crystal & symmetry & observed & functional & remark & net spin moment [Bohr magnetons per atom] \\
\hline
CaCu5-type LaNi5 & P6/mmm & - & revPBE+D3 & - & 0.2 \\
monoclinic copper(II) fluoride & - & - & RPBE & in its own antiferromagnetic order & 0.0 \\
perovskite gadolinium manganite & - & - & HSE06+D3 & - & 0.6 \\
orthorhombic calcium iridate (CaIrO$_3$) & Cmcm, orthorhombic & saturation moment per atom 0.008 μB (polycrystal, 5 K, SQUID magnetometry) & HSE06+D3 & in its own antiferromagnetic order & 0.0 \\
corundum-type titanium(III) oxide & - & - & SCAN & - & 0.0 \\
MgCu2-type ScNi$_2$ & - & - & revPBE+D3 & - & 0.0 \\
B2 YIr & Pm-3m & - & revTPSS & - & 0.0 \\
GdRh2Si2 & I4/mmm & - & r2SCAN+rVV10 & in its own antiferromagnetic order & 0.0 \\
Ti$_2$AlC MAX phase & - & - & LDA & - & 0.0 \\
rhombohedral LiCa$_3$OsO$_6$ & R$\bar{3}$c, rhombohedral & - & GGA-PBE & in its own antiferromagnetic order & 0.0 \\
pyrite cobalt disulfide & - & saturation moment per atom 0.27 μB (pyrite) & OFR2 & - & 0.3 \\
tetragonal BaMn$_2$Sb$_2$ & I4/mmm, tetragonal & - & LDA & in its own antiferromagnetic order & 0.0 \\
double perovskite Ba$_2$EuSbO$_6$ & - & - & HSE06+D3 & - & 0.6 \\
C15 GdFe$_2$ & - & saturation moment per atom 1.2 μB (C15 Laves (MgCu2 type)) & r2SCAN+D4 & - & 1.1 \\
MnBr2 & P-3m1 & - & HSE06 & in its own antiferromagnetic order & 0.0 \\
BiCu$_3$O$_2$(SeO$_3$)$_2$Cl francisite & - & - & r2SCAN+D4 & - & 0.2 \\
cubic CeRh$_3$ & Pm$\bar{3}$m, cubic & - & r2SCAN0 & - & 0.0 \\
tetragonal uranium diarsenide (UAs$_2$) & P4/nmm, tetragonal & - & r2SCAN0 & in its own antiferromagnetic order & 0.0 \\
hexagonal BaV$_6$O$_{11}$ & P6$_3$/mmc, hexagonal & - & RPBE & - & 0.6 \\
cubic strontium (Sr) & Fm$\bar{3}$m, cubic & - & vdW-DF-cx & - & 0.0 \\
tetragonal copper cobalt tin sulfide (Cu$_2$CoSnS$_4$) & I$\bar{4}$2m, tetragonal & - & PBE+D3 & D3 may have made this false; in its own antiferromagnetic order & 0.0 \\
Heusler Co$_2$MnSi & - & saturation moment per atom 1.268 μB (L2_1 full Heusler, 4 K, neutron diffraction) & optB86b-vdW & - & 1.2 \\
tetrahedrite Cu$_{12}$Sb$_4$S$_{13}$ & - & - & B3LYP & - & 0.1 \\
hexagonal cesium manganese bromide (CsMnBr$_3$) & P6$_3$/mmc, hexagonal & - & r2SCANh & in its own antiferromagnetic order & 0.0 \\
Fe2Ge3 & P-4c2 & - & HSEsol & - & 0.0 \\
Cr3Si-type triniobium aluminide & - & - & vdW-DF2 & - & 0.0 \\
monoclinic cupric oxide & C2/c, monoclinic & - & r2SCAN0 & in its own antiferromagnetic order & 0.0 \\
beta-iron monoboride & - & saturation moment per atom 0.56 μB (FeB type, bulk magnetic measurements) & r2SCANh & - & 1.2 \\
monoclinic Gd(NO$_3$)(OH)$_2$ & P2$_1$, monoclinic & - & RPBE & it relaxed far from the starting structure; in its own antiferromagnetic order & 0.0 \\
epsilon-cobalt monosilicide & - & - & MS2 & - & 0.0 \\
MoI2 & Cmce & - & B3LYP & it relaxed far from the starting structure & 0.0 \\
EuRu4Sb12 & Im-3 & saturation moment per atom 0.365 μB (filled skutterudite, polycrystal, 2.1 K, saturated above 1 T) & GGA-PBEsol & - & 0.4 \\